Task: estimate the DFT-r2SCAN result for MgFe2O4 (P2/c).
Answer: mean atomic volume 10.4 Å^3/atom
In experiments on MgFe2O4 (P4122), the volume is 9.98 Å³/atom (diffraction).

Task: estimate the DFT-HSE06 result for LuScAl2O6 (P21/m) (remark: without LO-TO splitting).
Answer: maximum zone-center phonon frequency (no LO-TO splitting) 730 1/cm